Calculated properties

crystal  space group  system  method  average volume per atom [Å^3/atom]  observed
tetragonal CdHgZn2Se4  P-42m  -  PBEsol  25.2  -
orthorhombic RhPt2Zn  Cmmm  -3% (001) biaxial strain  r²SCAN+SOC  13.9  -
rhombohedral Al3InS6  R3  -  PBEsol  18.2  -
tetragonal ZrGaAl2  I4/mmm  under 20 GPa pressure  PBEsol  15.0  -
MgZn5O6  P-3m1  at 6 GPa  mBEEF  9.6  -
1T-palladium diselenide  -  -  rev-vdW-DF2  20.5  PdSe2 (Pbca): volume = 21.20 Å³/atom (diffraction)
SiS2  P42/nmc  -  r²SCAN+rVV10  20.8  SiS2 (I-42d): volume = 21.34 Å³/atom (diffraction)
tetragonal ZrSiO4 (zirconium silicate)  I41/amd  -  r2SCAN  11.0  volume = 10.90 Å³/atom (diffraction)
CaRhCoP2  I-4m2  -  r2SCAN  15.0  -
rhombohedral Cd3Be2S4Se  R3m  -  MACE-MPA-0 (machine-learned potential)  21.8  -
trigonal NaLiTa2S4  P-3m1  -1% (0001) biaxial strain  PBEsol  16.1  -
tetragonal Mg2TaPt3  P4/mmm  -  PBEsol  15.6  -
rhombohedral Pd4Mo  R-3m  -  r2SCAN  15.0  -
monoclinic SnGeSe4  C2/m  +1.5% (100) biaxial strain  rVV10  25.3  -
orthorhombic Pb2CuS3  Immm  -  PBEsol  22.2  -
tetragonal Ga2AlP2Bi  I-4m2  -  PBEsol  23.6  -
monoclinic Pt2P3N  P21  -  HSE06  13.9  -
trigonal TlCdBiCl6  P312  -  r2SCAN  32.3  -
rhombohedral MgB2GeO6  R-3  +1.5% (11-20) biaxial strain  r2SCAN  8.9  -
hexagonal Sc3CoAl3Sn2  P-62m  -  HSE12s  18.9  -
tetragonal TaRu3Si2  P4/mmm  -  r2SCAN  13.4  -
Si2CSn  Fmm2  +3% biaxial strain in the (010) plane  HSE06  19.3  -
cubic LiScCu4  F-43m  -  HSE06  14.4  -
orthorhombic Al4NP2As  Pmm2  uniaxial [001] strain of -0.5%  GFN1-xTB (tight binding)  18.9  -